{"compound": "semi-Heusler copper manganese antimonide", "method": "r²SCAN", "remark": "not the ground state", "density of states N(E) averaged over approximately EF ± 0.2 eV [states/eV per atom]": 0.324, "mean carrier speed at the Fermi energy [10⁵ m/s]": 6.306, "DOS spin polarization near EF [%]": 3.46, "maximum atom-resolved spin moment [μ_B]": 4.245, "experiment": "ordered moment = 3.8 μB (single crystal, for Mn, single-crystal neutron diffraction at low temperature)"}
{"compound": "iron distannide", "space_group": "No. 69", "method": "GGA-PBEsol", "density of states N(E) averaged over approximately EF ± 0.4 eV [states/eV per atom]": 0.551, "maximum atom-resolved spin moment [μ_B]": 1.675, "experiment": "FeSn2 (tetragonal, I4/mcm): ordered moment = 1.6 μB (for Fe, neutron diffraction)"}
{"compound": "ordered Ge₀.₃₇₅Si₀.₆₂₅", "space_group": "No. 25", "system": "+3% biaxial strain in the (001) plane, other dimensions held", "method": "GFN1-xTB (tight binding)", "energy difference ΔE with respect to the unstrained lattice [meV per atom]": 20.59, "average in-plane stress (tensile positive) [GPa]": 4.375}
{"compound": "MnP-type platinum silicide", "system": "at 6 GPa", "method": "GGA-PBEsol", "first-shell Si bond distance (max.) [Å]": 2.818, "ΔV/V [%]": -2.802}
{"compound": "delta-NbNi₃", "method": "revTPSS", "density of states N(E) averaged over approximately EF ± 0.2 eV [states/eV per atom]": 0.654}
{"compound": "ordered Hg₀.₅Zn₀.₅S", "space_group": "No. 8", "system": "-3% uniaxial strain along [010]", "method": "GGA-PBEsol", "hole conductivity effective mass (directional harmonic mean) [m_e]": 0.180, "energy difference ΔE with respect to the unstrained lattice [meV per atom]": 4.005, "uniaxial stress (+ tensile, − compressive) [GPa]": -1.877}
{"compound": "rhombohedral perovskite potassium niobium oxide", "system": "+1% biaxial strain in the (0001) plane", "method": "GGA-PBE", "remark": "doubtful", "effective mass of electrons [m_e]": 1.25}
{"compound": "GaGeSb₃SnTe₈", "space_group": "No. 6", "method": "WC", "density of states N(E) averaged over approximately EF ± 0.4 eV [states/eV per atom]": 0.356}
{"compound": "BiBrMn₂", "space_group": "No. 156", "system": "on the lattice of Mn2BiCl", "method": "GGA-PBE", "avg. NN distance rNN [Å]": 2.835, "mean Br-site bond distance (CN = 6) [Å]": 2.963}
{"compound": "ferrous selenide", "system": "2D form, +1.5% biaxial strain in its plane", "method": "MACE-MPA-0 (machine-learned potential)", "remark": "without LO-TO splitting", "ω_max(Γ) [cm^-1]": 272}
{"compound": "ordered Ga₀.₅Al₀.₅N", "space_group": "No. 156", "system": "-1% biaxial strain in the (0001) plane", "method": "PET-OMat-S (machine-learned potential)", "average volume per atom [A^3/atom]": 11.0}
{"compound": "MoO₅Zr", "space_group": "No. 107", "system": "at 8 GPa", "method": "LDA", "remark": "doubtful", "hole conductivity effective mass (directional harmonic mean) [m_e]": 1.523}
{"compound": "CsPbI3", "space_group": "Amm2", "method": "GGA-PBEsol", "average volume per atom [A^3/atom]": 47.2, "experiment": "CsPbI3 (Pnma): volume = 47.46 Å³/atom (295 K, diffraction)"}
{"compound": "AlNO₄", "space_group": "No. 82", "method": "GGA-PBEsol", "density ρ [g/cm³]": 2.664, "avg. NN distance rNN [Å]": 1.441, "a-axis length [Å]": 4.531, "c lattice constant [Å]": 6.375, "minimum nearest-neighbour distance for Al [Å]": 1.784}
{"compound": "K2TeOF4", "space_group": "Cmcm", "method": "r²SCAN", "a-axis length [Å]": 6.247, "cell length b [Å]": 13.40, "c lattice constant [Å]": 6.624, "density ρ [g/cm³]": 3.568, "avg. NN distance rNN [Å]": 2.169, "shortest Te–neighbor distance in the first coordination shell [Å]": 1.795, "experiment": "a = 6.3, b = 13.989, c = 6.517 Å (diffraction, on the paper's own axes)"}
{"compound": "MoSSeTi", "space_group": "No. 156", "system": "+0.75% uniaxial strain along [11-20]", "method": "GGA-PBEsol", "average volume per atom [A^3/atom]": 15.2}